DFT results

| compound | symmetry | case | lab value | theory | remark | result |
|---|---|---|---|---|---|---|
| SrSi4O9 | P-6c2, No. 188 | keeping the BaSi4O9 lattice | - | SevenNet-l3i5 (machine-learned potential) | - | Hill shear modulus 66.49 GPa; polycrystalline Young's modulus (Hill) 167.8 GPa; single-crystal elastic constant C11 192.9 GPa; single-crystal elastic constant C12 55.76 GPa; single-crystal elastic constant C13 75.35 GPa; single-crystal elastic constant C33 280.0 GPa |
| BiSb3S3Te3 | Imm2, No. 44 | - | - | PBEsol | - | formation energy per atom -0.01 eV/atom |
| stannite-type Cu2HgSnTe4 | - | - | - | HSE06 | - | theoretical lowest direct bandgap 0.363 eV |
| Cu3InSe6 | Cmmm, No. 65 | - | - | MACE-MPA-0 (machine-learned potential) | - | lowest Γ-point phonon frequency excluding acoustic modes (imaginary reported as negative) -39.97 cm-1 |
| KFeO3 | Pm-3m, No. 221 | 120° spiral magnetic order | - | HSE06 | - | net spin moment 0.00 μB/atom |
| AgNi2IO6 | R3, No. 146 | - | - | PBEsol | not the ground state | theoretical band gap Eg 0.00 eV |
| Se | P4_2/mnm, No. 136 | at 4 GPa | Se (P21/c) at ambient pressure: volume = 30.28 Å³/atom (diffraction) | LDA | - | V/N 20.7 Å3/atom |
| CdPbF6 | R-3, No. 148 | at 6 GPa | - | GW (G₀W₀@PBE) | - | theoretical lowest direct bandgap 5.046 eV |
| InAl3NAs3 | P3m1 | - | - | PET-MAD-S 1.6 (machine-learned potential) | doubtful: the cell is unstable against strain in DFT | single-crystal elastic constant C11 58.50 GPa; single-crystal elastic constant C12 116.8 GPa; single-crystal elastic constant C13 46.35 GPa; single-crystal elastic constant C33 171.9 GPa; single-crystal elastic constant C44 31.85 GPa |
| Ba4Pb3O10 | I4/mmm | - | - | SevenNet-0 (machine-learned potential) | - | Hill shear modulus 52.63 GPa; polycrystalline Young's modulus (Hill) 131.8 GPa; single-crystal elastic constant C11 177.3 GPa; single-crystal elastic constant C12 37.92 GPa; single-crystal elastic constant C13 47.74 GPa; single-crystal elastic constant C33 177.6 GPa |
| Y2MnZrS6 | R3, No. 146 | - | - | LDA | - | net spin moment 0.50 μB/atom |
| GaB5N3Sb3 | Cm, No. 8 | - | - | PBEsol | - | formation energy per atom -0.04 eV/atom |